We ran HSE on Al3AuIr2Zr3 (space group P-62m) and found that its density of states within about 0.2 eV of the Fermi level is 0.155 states/eV per atom.

When an atomically thin sheet of SnPdSe4 (space group P2/m) (2 layers) is calculated with TM, the calculated band gap is 0.52 eV.

When a neutral vacant yttrium site in Al7Cu2Y2Ca (space group C2/m) (36-atom cell) is calculated with HSE, the density of states within about 0.4 eV of the Fermi level is 0.321 states/eV per atom.

When the (11-20) surface of Pd2BaGe (space group R-3m) (6.5 Å film) is calculated with rMS-RPBEl, the work function is 2.88 eV.

We ran HSE on the (010) surface of Mo5Sc (space group Cmmm) (9.6 Å film) and found that its density of states within about 0.2 eV of the Fermi level is 1.116 states/eV per atom.

When the (10-10) surface of Pt3U (space group P6_3/mmc) (9.8 Å film) is calculated with LDA, the surface energy is 2.01 J/m2.

When neutral antisite titanium on the ruthenium sublattice (site 2 of 2) in Ru2Ti3 (space group P4/mmm) (40-atom cell, Ru-rich) is calculated with HSE (remark: doubtful: it includes the strain energy of another functional's geometry), the defect formation energy is 4.00 eV.

We ran sX-LDA on Bi4Sb2SeTe8 (space group Cm) and found that its calculated band gap is 0.59 eV.

When the (010) surface of Sc3In2Se6 (space group C2/m) (11.5 Å film) is calculated with r²SCAN, the surface energy is 0.72 J/m2.

When the (100) surface of CaRuCuSi2 (space group I-4m2) (8.0 Å film) is calculated with HSE03, the calculated band gap is 0.00 eV.

When a neutral vacant aluminum site (12-fold site) in Al5RhTi (space group P4/mmm) (28-atom cell) is calculated with HSE, the density of states within about 0.4 eV of the Fermi level is 0.282 states/eV per atom.

When Au3Zn8 (space group C2/m) is calculated with HSE, the volume is 15.2 Å³/atom.

We ran r²SCAN on a (100) film of TaNb2W2Mo (about 10 Å thick (on the ordered crystal's own axes), with Ti for the outermost Mo) and found that its density of states within about 0.2 eV of the Fermi level is 0.946 states/eV per atom.

When Zn5AuPdMg (space group C2/m) is calculated with PET-MAD-S 1.6 (machine-learned potential), the energy of formation is -0.29 eV/atom.

When RhTiSi (space group Pnma) is calculated with GGA-PBEsol, the density of states within about 0.4 eV of the Fermi level is 0.729 states/eV per atom, the shear modulus (Hill average) is 98.16 GPa, the Young's modulus (Hill average) is 253.7 GPa, the Poisson's ratio (Hill average) is 0.292, the longitudinal speed of sound in a polycrystal is 6.908 km/s and the transverse speed of sound in a polycrystal is 3.742 km/s.

We ran PET-OMat-S (machine-learned potential) on Ni2CoMn (space group I4/mmm) and found that its energy of formation is -0.03 eV/atom.

When Cl substituting for C (6-fold site) in rhombohedral Al4C3 (space group R-3m) (1 in 21) is calculated with HSE, the calculated widest gap near the Fermi level is 1.382 eV and the calculated gap between filled and empty levels is 0.000 eV. Experimentally, undoped Al4C3 (R-3m) has a band gap of 2.3 eV (single crystal, optical absorption).

When a neutral vacant calcium site (16-fold site) in Al2Pt7Ca3 (space group C2/m) (36-atom cell) is calculated with GGA-PBEsol (remark: doubtful: a label or description may not fit the structure that was computed), the density of states within about 0.4 eV of the Fermi level is 0.458 states/eV per atom.

When the (110) surface of NiCo3Mn4 (space group P4/mmm) (6.0 Å film) is calculated with r²SCAN, the density of states within about 0.2 eV of the Fermi level is 0.477 states/eV per atom, the spin polarisation near the Fermi level is -8.57 % and the largest spin moment on one atom is 3.849 μB.

When cesium replacing barium (site 1 of 3) in Ga2Ba6O (space group P2_1/c) (1 in 24) is calculated with GGA-PBEsol, the density of states within about 0.4 eV of the Fermi level is 0.931 states/eV per atom.

When the (001) surface of PtNiZn3 (space group C2/c) (8.6 Å film) is calculated with r²SCAN, the surface energy is 1.34 J/m2.

When NbVMoSi2 (space group Cmmm) is calculated with r²SCAN, the energy of formation is -0.51 eV/atom.

When the (100) surface of Co4ScSb2 (space group P4_2/mnm) (3.6 Å film) is calculated with HSEsol, the work function is 4.37 eV.

When a neutral Rh vacancy in Y5Rh2Pt (space group Fmmm) (32-atom cell, from the pure elements) is calculated with r²SCAN, the defect formation energy is 2.43 eV.